Simulation summary

Q: What does DFT-r2SCAN give for RbK2GdTa2O8 (P-3m1)?
A: The nearest neighbours (Ta–O) is 1.80 Å, the nearest neighbours (Gd–O) is 2.29 Å, the nearest neighbours (K–O) is 2.50 Å and the nearest neighbours (Rb–O) is 3.09 Å.

Task: estimate the DFT-r2SCAN result for BaTaO2N (P4mm).
Answer: shear modulus 86.5 GPa, Young's modulus 212 GPa, Poisson ratio 0.23, density 8.48 g/cm³, hydrostatic bulk modulus 103 GPa and universal anisotropy index 2.0

Q: What does DFT-r2SCAN give for Nb4GeC2As (P-6m2)?
A: The interband ε2 (3 eV) is 15 and the interband ε2 (5 eV) is 11.

Task: estimate the DFT-r2SCAN result for FeAl3 (P4_2/mnm).
Answer: formation energy -0.2 eV/atom
In experiments on FeAl3 (C2/m), the formation enthalpy is -112.1 kJ/mol (298 K).

Task: estimate the r²SCAN+rVV10 result for LiZnPSe4 (I-4).
Answer: electron density of states mass 0.99 m_e, effective density of conduction states at 300 K 2.5e+19 per cm³, distance to the next conduction band 1.47 eV, hole mass 0.89 m_e, hole density of states mass 1.3 m_e and effective density of valence states at 300 K 3.9e+19 per cm³

Task: estimate the DFT-r2SCAN result for PbFCl-type EuOCl (P4/nmm).
Answer: bulk over shear modulus 1.99, longitudinal sound speed 4.39 km/s, transverse sound speed 2.40 km/s, mean sound speed 2.68 km/s, Debye temperature 306 K and minimum lattice thermal conductivity 0.75 W/(m K)

Q: What does r²SCAN+rVV10 give for WNCl3 (P-1)?
A: The formation energy is -1.0 eV/atom.

Task: estimate the DFT-r2SCAN result for TiCuSi2 (I4/mmm).
Answer: field gradient Vzz (Ti) 1.32 ×10²¹ V/m², field gradient's asymmetry (Ti) 0.00, quadrupole coupling size (Ti) 7.91 MHz, highest NQR line (Ti) 1.69 MHz, field gradient Vzz (Cu) 1.83 ×10²¹ V/m² and field gradient's asymmetry (Cu) 0.00

Task: estimate the DFT-r2SCAN result for Sc6ZrIn5 (Immm).
Answer: states at the Fermi level per eV per atom of its element (Sc 3d) 0.96, states at the Fermi level per eV per atom of its element (Zr 4d) 1.66, states at the Fermi level per eV per atom of its element (In 5s) 0.013 and states at the Fermi level per eV per atom of its element (In 5p) 0.23

Q: What does DFT-r2SCAN give for BaBe(AsO4)F (Cc)?
A: The electrons per atom (filled shells, O 2p) is 5.0, the band centre from the valence band top (filled shells, O 2p) is -1.91 eV, the electrons per atom (filled shells, F 2p) is 5.7 and the band centre from the valence band top (filled shells, F 2p) is -2.61 eV.

Q: What does r²SCAN+U give for pyrochlore Mn2Sc2O7?
A: The Curie temperature is 51 K, the mean field temperature is 88 K, the Curie Weiss temperature is 88 K, the magnon bandwidth is 22 meV, the spin wave stiffness is 20 meV Å² and the exchange stiffness is 0.44 pJ/m.
Experiment gives Mn2Sc2O7 (Fd-3m) a Curie-Weiss temperature of 77 K.

Q: What does DFT-r2SCAN give for Pd6SnB2 (C2/m)?
A: The interband ε2 (3 eV) is 9.7 and the interband ε2 (5 eV) is 7.9.

Task: estimate the DFT-HSE06 result for C10H22O2Sn (P-1).
Answer: calculated band gap 4.4 eV

Q: What does DFT-r2SCAN give for Ti4Mo3Pt (Pmmm)?
A: The unscreened plasma energy of free electrons is 5.68 eV, the least unscreened plasma energy over polarisations is 4.68 eV, the lowest plasmon is 10.97 eV, the plasmonic quality −ε1/ε2 at 633 nm is 0.17, the sunlight absorbed by an opaque piece is 35 % and the daylight through a 10 nm film is 21 %.

Task: estimate the DFT-r2SCAN result for Rh3Cu5 (R-3m).
Answer: shear modulus 71.8 GPa, Young's modulus 192 GPa, Poisson ratio 0.34, density 10.4 g/cm³, hydrostatic bulk modulus 196 GPa and universal anisotropy index 1.3

Q: What does DFT-r2SCAN give for Ba2PdAu4Ga3 (P-4m2)?
A: The colour CIELAB (L*) is 81, the colour CIELAB (a*) is 1, the colour CIELAB (b*) is 1 and the colour CIELAB (C*) is 2.

Task: estimate the r²SCAN+rVV10 result for C3H7NS (P2_12_12_1).
Answer: mean Bader charge (C) 0.27 e, mean Bader charge (H) 0.07 e, mean Bader charge (N) -1.29 e and mean Bader charge (S) -0.03 e

Q: What does r²SCAN+U give for Sr3YCrO6 (R-3c)?
A: The volume is 14 Å³/atom.

Q: What does r²SCAN+rVV10 give for Y4BiPSe2 (P2/m)?
A: The interband ε2 (3 eV) is 7.6 and the interband ε2 (5 eV) is 7.9.

Q: What does DFT-r2SCAN give for Ba3Sr2Ca7 (P2/m)?
A: The nearest neighbours (Ca–Ca) is 3.77 Å, the nearest neighbours (Sr–Ca) is 3.81 Å, the nearest neighbours (Ba–Ca) is 3.91 Å and the nearest neighbours (Ba–Ba) is 4.15 Å.

Task: estimate the DFT-r2SCAN result for CaIrPtAl2 (P4/nmm).
Answer: calculated band gap with spin-orbit coupling 0.00 eV

Q: What does DFT-r2SCAN give for Sc4Ni2PtAu (R-3m)?
A: The mean Bader charge (Sc) is 1.59 e, the mean Bader charge (Ni) is -1.13 e, the mean Bader charge (Pt) is -2.20 e and the mean Bader charge (Au) is -1.90 e.

Q: What does DFT-r2SCAN give for CuScOS (R-3m)?
A: The nearest neighbours (Sc–O) is 2.09 Å and the nearest neighbours (Cu–S) is 2.31 Å.

Q: What does r²SCAN shifted to the HSE06 gap give for RhAs2 (P2_1/c)?
A: The calculated onset above band gap is 0.09 eV, the onset of direct absorption at 10 per μm is 1.24 eV, the direct absorption at 589 nm is 34 per μm and the efficiency of an ideal solar cell 0.5 μm thick by direct absorption is 21.9 %.

Task: estimate the DFT-r2SCAN result for ZrH2S (R3m).
Answer: mean Bader charge (Zr) 2.09 e, mean Bader charge (H) -0.52 e and mean Bader charge (S) -1.06 e

Q: What does r²SCAN+rVV10 give for KPuCl5 (C2/c)?
A: The nearest neighbours (Pu–Cl) is 2.54 Å and the nearest neighbours (K–Cl) is 3.11 Å.

Q: What does r²SCAN+rVV10 give for ThTe3 (P2_1/m)?
A: The elastic constant (C46) is -0.1 GPa.

Task: estimate the DFT-r2SCAN result for MnRuSi (Pnma).
Answer: volume 14 Å³/atom

Task: estimate the DFT-r2SCAN result for LaRh2Zn4 (P4_2/mnm).
Answer: width of hyperbolic range 0.00 eV and mean interband ε2 from 800 to 2500 nm 37

Q: What does DFT-r2SCAN give for Tb2Cu(SO4)2(OH)4 (P2_1/c) (remark: 4f levels left out; 4f moments left out)?
A: The gap slope with pressure is 0.9 meV/GPa, the calculated gap slope with log volume is -0.07 eV, the calculated least direct gap slope with log volume is -0.01 eV, the log moment slope with log volume is 0.03 and the hydrostatic bulk modulus is 78.9 GPa.

Task: estimate the DFT-r2SCAN result for CaY3Pt8 (P3m1).
Answer: volume 19 Å³/atom

Q: What does r²SCAN+rVV10 shifted to the HSE06 gap give for CsAg2InCl6 (R3)?
A: The refractive index at long wavelengths is 1.85, the electronic permittivity is 3.44, the refractive index at 589 nm is 1.90, the birefringence at long wavelengths is 0.007, the birefringence at 589 nm is 0.007 and the Abbe number is 27.